First-principles data

Ga3 Mn1 Rh4 (110) [Fd-3m, #227], slab: large by learned potential, on a structure that it relaxed and DFT didn't -> ΔE_O* (MLFF energy and relaxation, not DFT-relaxed) 0.40 eV
Mg1 O6 Zn5 [Cmc2_1, #36] by HSE06 -> net magnetic moment μ 0.00 μB/atom
Ir1 Ni1 P6 (001) [C2/m, #12] by r²SCAN -> surface energy γ 1.07 J/m²
Hf1 N4 Os1 [Cmcm, #63] by r²SCAN+rVV10 -> computed bandgap energy 0.55 eV
As1 Ga1 O4 [I-4, #82] by r²SCAN -> average volume per atom 16.2 Å3/atom [measured: As1 Ga1 O4 (P3121): volume 13.61 Å³/atom (173 K, diffraction)]
Te1 Tm8 [P-62m, #189] by r²SCAN -> modulus of elasticity in shear 35 GPa, Young's modulus 86 GPa
O7 Re1 V1 Zn1 [P-3, #147] by r²SCAN+rVV10 -> average volume per atom 12.4 Å3/atom
Ca1 N2 Sn1 [Pna2_1, #33] by HSE06 -> computed bandgap energy 2.48 eV [measured: Ca1 N2 Sn1 (R-3m): band gap 2.3 eV (UV-vis diffuse reflectance)]
Os1 Si1 [Pm-3m, #221] by r²SCAN+rVV10 -> average volume per atom 12.6 Å3/atom [measured: Os1 Si1 (P213): volume 13.22 Å³/atom (diffraction)]
B4 Si1 Ta3 W1 [Pmmn, #59] by r²SCAN -> ΔH_f -0.64 eV/atom
N2 W1 [Pa-3, #205] by r²SCAN -> modulus of elasticity in shear 91 GPa, Young's modulus 251 GPa
HgZn4Te5 [I-4] by r²SCAN -> crystal density 6.13 g/cc, E_compound − E_competing phases 4 meV atom⁻¹, cohesive energy of the solid 2.26 eV/atom